## Ni2LaGe2 (I4/mmm)
DFT-PBE results
calculated E_gap: 0.00 eV
observed: band gap 0 eV (a metal, no gap)

## MoVS4 (P-6m2), +1.5% biaxial strain in the (0001) plane
DFT-r2SCAN results
calculated E_gap: 0.00 eV

## NbPBr (P-6m2)
PBE+D3(BJ) results
calculated E_gap: 0.00 eV

## Mn2FePtNi12 (Pmmm), -2% biaxial strain in the (010) plane
DFT-PBEsol results
calculated E_gap: 0.00 eV

## KScZr2O6 (Pmm2)
DFT (LDA) results
calculated E_gap: 2.92 eV

## Bi2Te3 (R-3m), ε_biax = +2.4% in the (0001) plane, all other strains zero
HSE06@PBE results
calculated E_gap: 0.50 eV
observed: unstrained Bi2Te3 (tellurobismuthite, R-3m): band gap 0.15 eV

## SiGe (C2/m), (100) biaxial strain, ε = +0.75%
DFT-PBE results
calculated E_gap: 0.52 eV
observed: Si0.5Ge0.5 (alloy, amorphous): optical gap 1.43 eV (film, hydrogenated a-Si,Ge:H, about 50 at.% Ge, magnetron sputtered, Tauc plot)

## WMoO6 (P4/nmm), -0.5% biaxial strain in the (110) plane
DFT-PBEsol results
calculated E_gap: 0.35 eV